## InSc2AlN4 in P-4m2
WC results
calculated widest gap near the Fermi level: 1.735 eV
calculated gap between filled and empty levels: 1.735 eV

## H2PbFe2As2O10 in C2/m, substitutional platinum impurity at the iron site (Pt_Fe), 25% Pt
r2SCAN meta-GGA results
remark: not the ground state; doubtful
calculated widest gap near the Fermi level: 0.890 eV

## willemite-II silicon nitride, substitutional vanadium impurity at the silicon site, 1 in 12
DFT (PBE) results
calculated widest gap near the Fermi level: 1.360 eV
calculated gap between filled and empty levels: 0.263 eV
observed: undoped Si3N4 (amorphous): band gap 5.0 eV (stoichiometric)

## Sc2PbSnO6 in R3
DFT (PBE) results
calculated widest gap near the Fermi level: 2.318 eV
calculated gap between filled and empty levels: 2.318 eV

## ScGaAlN3 in P3m1, neutral aluminum vacancy defect (Vac_Al) (site 2 of 2), 36-atom cell
r2SCAN meta-GGA results
remark: doubtful: the moment doesn't fit the electron count, so bands are partly filled on this k-mesh
calculated widest gap near the Fermi level: 2.518 eV
calculated gap between filled and empty levels: 0.000 eV

## ordered Ge0.5Si0.5C in R3m
GFN1-xTB (tight binding) results
calculated widest gap near the Fermi level: 2.114 eV
calculated gap between filled and empty levels: 2.114 eV

## yavapaiite-type BaSnP2O8, neutral oxygen vacancy defect (Vac_O) (site 2 of 3), 36-atom cell
HSEsol results
calculated widest gap near the Fermi level: 4.871 eV
calculated gap between filled and empty levels: 4.871 eV
observed: undoped BaSnP2O8 (C2/m): optical gap 3.65 eV (UV absorption edge, UV-Vis absorption)

## ZrNBr, P substituting for N in a sheet, 1 in 8
HSE06@PBE results
calculated widest gap near the Fermi level: 2.418 eV
calculated gap between filled and empty levels: 2.418 eV

## Cs2BiSbO4 in C2, substitutional nitrogen impurity at the oxygen site (N_O) (next to 1 Sb), 6.25% N
DFT (PBE) results
calculated widest gap near the Fermi level: 1.667 eV
calculated gap between filled and empty levels: 0.462 eV

## beta-tin nitride, substitutional germanium impurity at the tin site (Ge_Sn), 1 in 12
PBE0@PBE results
calculated widest gap near the Fermi level: 2.082 eV
calculated gap between filled and empty levels: 2.082 eV
observed: undoped Sn3N4 (Fd-3m): band gap 1.6 eV (powder, soft X-ray absorption and emission spectroscopy)

## seifertite (SiO2) in Pbcn, neutral O vacancy, 24-atom cell
PBE+D3(BJ) results
calculated widest gap near the Fermi level: 3.106 eV
calculated gap between filled and empty levels: 3.106 eV
observed: undoped SiO2 (quartz, P3121): band gap 9.0 eV (approximate)

## Cd4ZnS3Se2 in Cm, substitutional phosphorus impurity at the sulfur site (P_S) (site 1 of 3), 1 in 9
DFT (PBEsol) results
calculated widest gap near the Fermi level: 0.526 eV
calculated gap between filled and empty levels: 0.000 eV

## ordered Ge1.5Si1.5N4 in Pm
MS2 results
calculated widest gap near the Fermi level: 3.399 eV
calculated gap between filled and empty levels: 3.399 eV

## HfZrN2Cl2, substitutional indium impurity at the zirconium site (In_Zr) in a sheet, 1 in 4
HSE06@PBE results
calculated widest gap near the Fermi level: 1.687 eV
calculated gap between filled and empty levels: 1.656 eV
net spin moment of the cell: 1 μB
largest spin moment on one atom: 0.227 μB

## ordered W0.5Mo0.5S2 in P-6m2, substitutional chlorine impurity at the sulfur site (Cl_S) (next to 3 W), 1 in 16
HSEsol results
calculated widest gap near the Fermi level: 0.778 eV
calculated gap between filled and empty levels: 0.000 eV
net spin moment of the cell: 1 μB
largest spin moment on one atom: 0.215 μB
observed: undoped W0.5Mo0.5S2 (alloy, P63/mmc): band gap 1.4 eV (photoluminescence at ambient conditions)

## GaB4P5 in Cm
HSE06 hybrid DFT results
calculated widest gap near the Fermi level: 1.288 eV
calculated gap between filled and empty levels: 1.288 eV

## ordered Ga1.5Al0.5O3 in Cm, neutral oxygen vacancy defect (Vac_O) (site 2 of 6), 30-atom cell
HSE06@PBE results
calculated widest gap near the Fermi level: 3.993 eV
calculated gap between filled and empty levels: 3.993 eV
observed: Ga1.5Al0.5O3 (alloy, monoclinic beta, C2/m): band gap 5.15 eV (film, XPS energy loss onset)

## Si7Ge in Cm, neutral Si-on-Ge antisite, 32-atom cell
PBE0@PBE results
calculated widest gap near the Fermi level: 1.589 eV
calculated gap between filled and empty levels: 1.589 eV

## GeSi13 in Cm, neutral germanium antisite on the silicon site (Ge_Si) (site 3 of 13), 42-atom cell
GFN1-xTB (tight binding) results
calculated widest gap near the Fermi level: 0.497 eV
calculated gap between filled and empty levels: 0.497 eV

## ordered Rb<sub>0.5</sub>Na<sub>0.5</sub>H in P4/mmm, K-on-Rb substitution, 1 in 8
PBE0@PBE results
calculated widest gap near the Fermi level: 3.723 eV
calculated gap between filled and empty levels: 3.723 eV

## NaNCO in R3m
DFT (PBE) results
calculated widest gap near the Fermi level: 4.431 eV
calculated gap between filled and empty levels: 4.431 eV

## LaYSc2O6 in R3, neutral Sc vacancy (site 1 of 2), 30-atom cell
HSE06 hybrid DFT results
calculated widest gap near the Fermi level: 3.605 eV
calculated gap between filled and empty levels: 1.626 eV
net spin moment of the cell: 3 μB
largest spin moment on one atom: 0.526 μB

## ordered AlP0.375As0.625 in Pm, neutral arsenic vacancy defect (Vac_As) (site 2 of 5), 32-atom cell
HSE06 hybrid DFT results
remark: doubtful: a missing or small moment may come from starting with too little spin, or none
calculated widest gap near the Fermi level: 0.979 eV
net spin moment of the cell: 0.000 μB
largest spin moment on one atom: 0.000 μB

## ordered Mg0.5Cd0.5S in P3m1, substitutional selenium impurity at the sulfur site (Se_S) (next to 1 Cd and 3 Mg), 1 in 18
vdW-DF2 results
calculated widest gap near the Fermi level: 1.995 eV
calculated gap between filled and empty levels: 1.995 eV

## ordered Sn0.5Si0.5O2 in P2_1, substitutional phosphorus impurity at the oxygen site (P_O) (site 1 of 4), 1 in 16
r2SCAN meta-GGA results
calculated widest gap near the Fermi level: 1.858 eV
calculated gap between filled and empty levels: 1.858 eV

## GeBi2Sb2Te7 in P3m1, Sn substituting for Sb (site 2 of 2), 1 in 6
rev-vdW-DF2 results
calculated widest gap near the Fermi level: 0.262 eV
calculated gap between filled and empty levels: 0.000 eV

## Zn2PBr in R3m, neutral bromine vacancy defect (Vac_Br), 28-atom cell
DFT (PBEsol) results
remark: doubtful: the moment doesn't fit the electron count, so bands are partly filled on this k-mesh
calculated widest gap near the Fermi level: 0.765 eV
calculated gap between filled and empty levels: 0.000 eV

## Si2N2O in Cmc21, Ge substituting for Si, 1 in 12
HSE06@PBE results
calculated widest gap near the Fermi level: 6.325 eV
calculated gap between filled and empty levels: 6.325 eV

## TiSiO4 in C2, N substituting for O (site 5 of 5), 12.5% N
HSE06 hybrid DFT results
calculated widest gap near the Fermi level: 2.162 eV
calculated gap between filled and empty levels: 1.437 eV
net spin moment of the cell: 1 μB
largest spin moment on one atom: 0.576 μB

## SiGeN2O in P2_1, substitutional fluorine impurity at the oxygen site (F_O), 25% F
HSE06@PBE results
calculated widest gap near the Fermi level: 1.945 eV
calculated gap between filled and empty levels: 1.582 eV
net spin moment of the cell: 1 μB
largest spin moment on one atom: 0.216 μB

## InGa3Te4 in P3m1
HSE06 hybrid DFT results
calculated widest gap near the Fermi level: 0.807 eV
calculated gap between filled and empty levels: 0.807 eV

## sphalerite (zinc sulfide), neutral sulfur vacancy defect (Vac_S), 32-atom cell
HSE06@PBE results
calculated widest gap near the Fermi level: 3.005 eV
calculated gap between filled and empty levels: 3.005 eV
observed: undoped ZnS (sphalerite, F-43m): band gap 3.6 eV